DFT-LDA gives HfZnNa2SeS3 [Cm] a m_e* of 0.63 m0.

rVV10 predicts that Sr3Bi2Se6 [R-3m] (-1.5% uniaxial strain along [1-100]) has a mean atomic volume of 30.5 Å3/atom.

EAM (force field) predicts that Al3Ag [Pmmm] (remark: without LO-TO splitting) has a maximum zone-center phonon frequency (no LO-TO splitting) of 276 1/cm.

SevenNet-0 (machine-learned potential) predicts that BaCaBeSb2 [Cmc21] has a lowest zone-center optical phonon frequency (negative if imaginary) of 45.54 1/cm.

DFT-LDA predicts that GaMgP [P4/nmm] has a D(E) averaged from about 0.2 eV below to about 0.2 eV above E_F of 0.371 states/eV per atom, an elastic stiffness c11 of 73.11 GPa, an elastic stiffness c12 of 111.0 GPa, an elastic stiffness c13 of 26.85 GPa, an elastic stiffness c33 of 106.7 GPa and an elastic stiffness c44 of 33.35 GPa.

DD-RSH-CAM gives ZrSSe [Pnma] a calculated bandgap energy of 1.42 eV. Experiment gives ZrSSe (alloy, P-3m1) a band gap of 1.32 eV (optical absorption).

r2SCANh gives InYS2 [R3m] a calculated bandgap energy of 1.73 eV.

HSE06 hybrid DFT predicts that AlTe [Fm-3m] (-0.75% [001] uniaxial strain) has a D(E) averaged from about 0.2 eV below to about 0.2 eV above E_F of 0.421 states/eV per atom, a ⟨v_F⟩ of 10.07 10⁵ m/s, an E_strained − E_unstrained of 0.584 meV/atom and a uniaxial stress (tension positive) of -0.952 GPa.

r2SCAN meta-GGA predicts that Sc3GeSe2 [Immm] (+3% [100] uniaxial strain) has a D(E) averaged from about 0.2 eV below to about 0.2 eV above E_F of 0.341 states/eV per atom, an E_strained − E_unstrained of 7.050 meV/atom and a uniaxial stress (tension positive) of 3.579 GPa.

HSE06 hybrid DFT gives CdNa2SiS2Se2 [Fmm2] a mean atomic volume of 26.2 Å3/atom.

r2SCAN meta-GGA gives kesterite SnZnAg2Te4 (biaxial ε_∥ = +1.5%, (001) plane) a mean atomic volume of 32.5 Å3/atom.

DFT-LDA gives InFeNAs [R3m] a calculated bandgap energy of 0.00 eV.

DFT (PBEsol) predicts that HgAu2SiS2Se2 [C2] has a mean atomic volume of 23.6 Å3/atom.

DFT-LDA gives AgZnCsSe2 [Cmme] a directional harmonic mean hole mass ⟨1/m_h*⟩⁻¹ of 0.695 m0, a G_Hill of 10.70 GPa, a VRH-averaged elastic modulus E of 28.30 GPa, a highest zone-center phonon frequency of the computed cell of 253.4 1/cm, a ν (Hill average) of 0.322 and an aggregate compressional wave velocity V_P of 2.674 km s⁻¹.

DFT (PBEsol) gives AlGaSc2N4 [P4/mmm] (biaxial ε_∥ = -2.4%, (001) plane) a calculated bandgap energy of 0.28 eV.

r2SCAN meta-GGA gives AlIn3P3Sb [R3m] (applied [0001]–[11-20] shear of +3.38%) (remark: without LO-TO splitting) a maximum zone-center phonon frequency (no LO-TO splitting) of 350 1/cm.